Within LDA, Cs2F6Hf in Fm-3m, no. 225 is found to have an electron effective mass of 0.47 m_e.

Within r2SCAN-L, YbScRh2Te2 in P-4m2 (-0.5% biaxial strain in the (001) plane) is found to have an electronic density of states near the Fermi level (within about 0.2 eV) of 0.565 states/eV per atom, a strain energy of 0.664 meV/atom and a mean biaxial stress (tension positive) of -0.844 GPa.

Within PBEsol, Cl3Mo in Pm-3m, no. 221 (P = 1 GPa) is found to have an atomic volume of 25.9 Å3/atom. Measurements on Cl3Mo (C2/c) at ambient pressure find a volume of 22.32 Å³/atom (diffraction).

Within SevenNet-l3i5 (machine-learned potential), BaAl2B2O7 in Cmcm (remark: without LO-TO splitting) is found to have a maximum zone-center phonon frequency (no LO-TO splitting) of 1370 cm-1.

Within PBEsol, GaO4V in I4_1/amd, no. 141 is found to have a direction-averaged hole mass mh (harmonic mean) of 1.849 m_e, a G_VRH of 41.43 GPa, an E_VRH of 115.7 GPa, a median of the energy distribution of optical transitions of 5.671 eV and a Poisson's ratio νH in the Hill approximation of 0.396.

Within r2SCAN, IrO4Ru in Pmn2_1, no. 31 ((001) biaxial strain, ε = +1.2%) (remark: doubtful: the average over energy may be far from the value at the Fermi level itself, and can even change the other way) is found to have an electronic density of states near the Fermi level (within about 0.4 eV) of 0.475 states/eV per atom.

Within PET-MAD-S 1.6 (machine-learned potential), Ca2PdH4 in I4/mmm is found to have an E_form of -0.59 eV per atom.

ordered NbGa0.5Al1.5 in R-3m, no. 166 was studied in BEEF-vdW (remark: doubtful), where its electronic density of states near the Fermi level (within about 0.2 eV) equals 0.625 states/eV per atom.

Cs2GeSnSrTe4 in Cm, no. 8 was studied in PBEsol, where its atomic volume equals 37.9 Å3/atom.

Within PBEsol, BrCl2Cs in P6_3/mmc, no. 194 ((0001) biaxial strain, ε = +1%) is found to have a strain energy of 0.200 meV/atom and a mean biaxial stress (tension positive) of 0.099 GPa.

FeCdSi5 in Ama2 was studied in PBEsol+DMFT, where its computed bandgap energy equals 0.00 eV.

AgCuSe4Y2 in Pm, no. 6 ((001) biaxial strain, ε = +2.4%) was studied in PBEsol, where its computed direct gap Eg,dir equals 1.189 eV.

Within WC, F6In2Ti in P-3m1, no. 164 (+1.6% [1-100] uniaxial strain) is found to have an atomic volume of 15.6 Å3/atom.

Li2Ba2AsBi in Pmma was studied in r2SCAN, where its energy relative to the ordered P-6m2 structure equals 1.502 meV/atom.

Within rVV10, ordered SnS0.25Se1.5Te0.25 in P3m1, no. 156 is found to have an electronic density of states near the Fermi level (within about 0.4 eV) of 0.246 states/eV per atom, a G_VRH of 14.26 GPa, an E_VRH of 37.50 GPa, a stiffness matrix element C11 of 81.45 GPa, a stiffness matrix element C12 of 30.82 GPa and a stiffness matrix element C13 of 20.99 GPa.

CuH3K in P6_3/mmc, no. 194 was studied in rVV10, where its electronic density of states near the Fermi level (within about 0.2 eV) equals 0.217 states/eV per atom.